Computed values

Within DFT (r2SCAN), TiWGe4 (space group F222) is found to have a density of states N(E) averaged over approximately E_F ± 0.2 eV of 0.347 states/eV per atom, a direction-averaged Drude plasma frequency of 2.994 eV and a directionally averaged resistivity–mean free path product of 24.27 10⁻¹⁶ Ω m². In experiments on unstrained Si3N4 (amorphous), the band gap is 5.0 eV (approximate value). Within r2SCANh, β-Si3N4 (space group P63/m) (-1.5% uniaxial strain along [11-20]) is found to have a theoretical E_gap of 5.69 eV. Within DFT (r2SCAN), TaZrCrMo3 (space group R3m) (same cell size and shape as HfZrCrMo3) (remark: doubtful: the average over energy may be far from the value at the Fermi level itself, and can even change the other way) is found to have a density of states N(E) averaged over approximately E_F ± 0.2 eV of 0.585 states/eV per atom. Lu4S3O4 (space group Amm2) (same cell size and shape as Y4S3O4) was studied in RS-DDH, where its theoretical smallest valence-to-conduction band gap at the same k-point equals 3.123 eV. Within HSE12s, Ca2Cu2Ge2C (space group C2/m) is found to have a volume per atom of 17.8 Å3/atom. Ga3As2Sb (space group P3m1) (on the lattice of In3As2Sb) was studied in DFT (LDA), where its theoretical E_gap equals 0.00 eV. Within DFT (r2SCAN), Ga4PAsSb2 (space group Amm2) is found to have an E_form of -0.30 eV per atom. Ta2Mo3W (space group Cmmm) was studied in DFT (r2SCAN), where its volume per atom equals 16.3 Å3/atom. Experimentally, unstrained Pd (Fm-3m) has a volume of 14.75 Å³/atom (diffraction). face-centered cubic Pd (ε_biax = +0.75% in the (111) plane) was studied in DFT (r2SCAN), where its volume per atom equals 15.0 Å3/atom. Within r2SCAN+rVV10, Hf2ZrS4Se2 (space group Cm) (remark: doubtful: it includes the strain energy of another functional's geometry) is found to have a mixing energy relative to Hf3S4Se2 and Zr3S4Se2 in the P31m structure of 0.552 meV/atom. Within DFT (LDA), SP2O6F2 (space group P-3) is found to have an electron effective mass of 3.14 m_e. Within hybrid DFT (HSE06), VNO (space group I41md) is found to have an electron effective mass of 0.49 m_e. Within DFT (PBEsol), Y3ScCu4Si4 (space group C2/m) is found to have an E_form of -0.70 eV per atom. Within DFT (PBEsol), LaCuSnS3 (space group P21/m) (+2% biaxial strain in the (001) plane) is found to have a min. optical phonon freq. at Γ (imag. as negative) of 46.03 cm-1, an average high-frequency dielectric constant of 9.252 and an isotropically averaged refractive index n(λ → ∞) of 3.042. Within DFT (PBEsol), NbTiSi2 (space group Pmn21) is found to have a density of states N(E) averaged over approximately E_F ± 0.2 eV of 0.514 states/eV per atom, a G_H of 106.8 GPa, an aggregate Young's modulus Y (VRH) of 266.8 GPa, a Voigt-Reuss-Hill Poisson ratio ν_VRH of 0.248, a v_L (polycrystal) of 7.600 km/s and a transverse acoustic velocity v_T in polycrystalline form of 4.397 km/s. Within WC, NbAg2 (space group P6/mmm) is found to have a density of states N(E) averaged over approximately E_F ± 0.4 eV of 0.413 states/eV per atom. Na2AlInH8 (space group Amm2) was studied in PBEsol+SOC (remark: doubtful: it includes the strain energy of another functional's geometry), where its E_form equals -0.05 eV per atom. Within DFT (r2SCAN), K2CaZnF6 (space group Fm-3m) is found to have an electron effective mass of 0.54 m_e. SbGaS3 (space group R3c) was studied in DFT (r2SCAN), where its volume per atom equals 22.6 Å3/atom. YFe2GeSi (space group I4mm) (-0.75% biaxial strain in the (001) plane) was studied in r2SCAN+SOC, where its density of states N(E) averaged over approximately E_F ± 0.2 eV equals 0.887 states/eV per atom. Within DFT (r2SCAN), Sc3HfTi2P6 (space group C2/m) is found to have a density of states N(E) averaged over approximately E_F ± 0.4 eV of 0.431 states/eV per atom. Cd3TiRh4 (space group P4/mmm) was studied in hybrid DFT (HSE06), where its theoretical E_gap equals 0.00 eV. ZrRuCuZn (space group Pmmm) was studied in HISS, where its density of states N(E) averaged over approximately E_F ± 0.2 eV equals 0.521 states/eV per atom and its ⟨v_F⟩ equals 4.504 10⁵ m/s. Pd3Zn (space group R-3m) was studied in DFT (r2SCAN), where its unit-cell edge length a equals 5.481 Å, its lattice parameter c equals 6.695 Å, its mass per unit volume equals 11.00 g/cm³, its average nearest-neighbor distance ⟨d_NN⟩ equals 2.736 Å and its mean bond length at the Zn site for 12-fold coordination equals 2.738 Å.